DFT results

Within DFT-PBE, the iron antimonide Fe3Sb (space group Pm-3m, cubic) is found to have a second-order elastic constant C44 of 77.46 GPa, a Voigt-Reuss-Hill Poisson ratio ν_VRH of 0.308, a longitudinal acoustic velocity (polycrystalline average) of 4.729 km/s, an isotropic aggregate V_S of 2.491 km/s and a Debye temperature Θ_D from the average sound velocity of 342.8 K.
Within SevenNet-0 (machine-learned potential), the strontium calcium chromium oxide SrCaCr2O4 (space group I4/mmm, tetragonal) (remark: not the ground state) is found to have a second-order elastic constant C44 of 25.82 GPa, a Voigt-Reuss-Hill Poisson ratio ν_VRH of 0.269, a longitudinal acoustic velocity (polycrystalline average) of 5.963 km/s, an isotropic aggregate V_S of 3.355 km/s and a Debye temperature Θ_D from the average sound velocity of 464.3 K.
Within PET-MAD-S 1.6 (machine-learned potential), Cs3ClBr2 (space group P-6m2) is found to have a second-order elastic constant C44 of 8.33 GPa, a Voigt-Reuss-Hill Poisson ratio ν_VRH of 0.312, a longitudinal acoustic velocity (polycrystalline average) of 2.353 km/s, an isotropic aggregate V_S of 1.230 km/s and a Debye temperature Θ_D from the average sound velocity of 114.0 K.
NiGe (nickel germanide) (space group Pm-3m, cubic) was studied in DFT (LDA), where its second-order elastic constant C44 equals 9.19 GPa.
Within SevenNet-l3i5 (machine-learned potential), In4P3As (space group P3m1) is found to have a second-order elastic constant C44 of 27.00 GPa.
Within PET-OMat-S (machine-learned potential), GaScAl2N4 (space group R-3m) is found to have a second-order elastic constant C44 of 128.5 GPa.
NiSi2 (space group Fm-3m) was studied in DFT-PBE, where its second-order elastic constant C44 equals 70.84 GPa.
the ruthenium nickel silicide RuNiSi4 (space group R-3m, rhombohedral) was studied in PET-OMat-S (machine-learned potential), where its second-order elastic constant C44 equals 36.71 GPa.
Within PET-MAD-S 1.6 (machine-learned potential), the lead cadmium selenide Pb2CdSe3 (space group P-3m1, trigonal) is found to have a second-order elastic constant C44 of 26.85 GPa, a Voigt-Reuss-Hill Poisson ratio ν_VRH of 0.332, a longitudinal acoustic velocity (polycrystalline average) of 3.225 km/s, an isotropic aggregate V_S of 1.618 km/s and a Debye temperature Θ_D from the average sound velocity of 179.7 K.
Within MACE-MPA-0 (machine-learned potential), wurtzite AlSb (space group P63mc) is found to have a second-order elastic constant C44 of 22.46 GPa, a Voigt-Reuss-Hill Poisson ratio ν_VRH of 0.296, an empirically estimated Vickers hardness of 3.664 GPa, a longitudinal acoustic velocity (polycrystalline average) of 4.510 km/s, an isotropic aggregate V_S of 2.425 km/s and a Debye temperature Θ_D from the average sound velocity of 259.6 K. In the lab, AlSb (F-43m) shows a Poisson's ratio of 0.268 (isotropic average of measured elastic constants), a Knoop hardness of 4 GPa, a longitudinal speed of sound of 4.85 km/s (298 K) and a transverse speed of sound of 2.84 km/s. In the lab, AlSb (zincblende, F-43m) shows a Debye temperature of 292 K (300 K).
Within PET-OMat-S (machine-learned potential), NaRhGe3 (space group I4mm) is found to have a second-order elastic constant C44 of 14.58 GPa, a Voigt-Reuss-Hill Poisson ratio ν_VRH of 0.406, a longitudinal acoustic velocity (polycrystalline average) of 3.932 km/s, an isotropic aggregate V_S of 1.562 km/s and a Debye temperature Θ_D from the average sound velocity of 194.5 K.
the scandium aluminum nitride Sc5Al2N7 (space group R-3m, rhombohedral) was studied in PET-OMat-S (machine-learned potential), where its second-order elastic constant C44 equals 141.1 GPa, its Voigt-Reuss-Hill Poisson ratio ν_VRH equals 0.209, its longitudinal acoustic velocity (polycrystalline average) equals 9.741 km/s, its isotropic aggregate V_S equals 5.910 km/s and its Debye temperature Θ_D from the average sound velocity equals 883.8 K.
Within PET-OMAD-S (machine-learned potential), the tantalum zirconium molybdenum carbide Ta2Zr3MoC6 (space group P3m1, trigonal) is found to have a second-order elastic constant C44 of 196.2 GPa.
the Fe-Ni compound FeNi2 (space group I4/mmm, tetragonal) was studied in MEAM (force field), where its second-order elastic constant C44 equals 82.55 GPa.
RbGeBr2I (space group P4/mmm, tetragonal) was studied in PET-OMAD-S (machine-learned potential), where its second-order elastic constant C44 equals 7.11 GPa.
Within PET-OMat-S (machine-learned potential), the Zr-V-W-Mn compound Zr2VWMn4 (space group R-3m, rhombohedral) is found to have a second-order elastic constant C44 of 93.98 GPa, a Voigt-Reuss-Hill Poisson ratio ν_VRH of 0.332, a longitudinal acoustic velocity (polycrystalline average) of 5.303 km/s, an isotropic aggregate V_S of 2.662 km/s and a Debye temperature Θ_D from the average sound velocity of 366.3 K.